DFT results

| formula | space group | system | functional | remark | result | measured |
|---|---|---|---|---|---|---|
| 4H-Ge | P63/mmc | +3% biaxial strain in the (0001) plane | DFT (PBEsol) | - | lattice constant a 4.136 Å; lattice constant c 13.02 Å; density 5.003 g/cm³; mean distance to the nearest neighbour 2.478 Å; shortest distance from Ge to its first shell of neighbours 2.463 Å; longest distance from Ge to its first shell of neighbours 2.511 Å | unstrained Ge (4-layer polytype, P63/mmc): a = 3.99, c = 13.107 Å (powder X-ray diffraction refinement); unstrained Ge (diamond, Fd-3m): density 5.3267 g/cm³ (300 K) |
| In3NPAs | P3m1, no. 156 | - | revTPSS | doubtful: it includes the strain energy of another functional's geometry | formation energy 0.10 eV/atom | - |
| ordered PbS0.75Se0.25 | R-3m, no. 166 | (0001)-plane biaxial strain: -3% | MACE-MPA-0 (machine-learned potential) | - | energy relative to the unstrained cell 10.49 meV/atom; mean in-plane stress, positive in tension -2.022 GPa | - |
| ordered In0.75Al0.25N | Pm, no. 6 | (100)-plane biaxial strain: +0.75% | r2SCAN meta-GGA | - | hole mass (harmonic mean over directions) 0.275 m_e; energy relative to the unstrained cell 1.358 meV/atom; mean in-plane stress, positive in tension 2.202 GPa | - |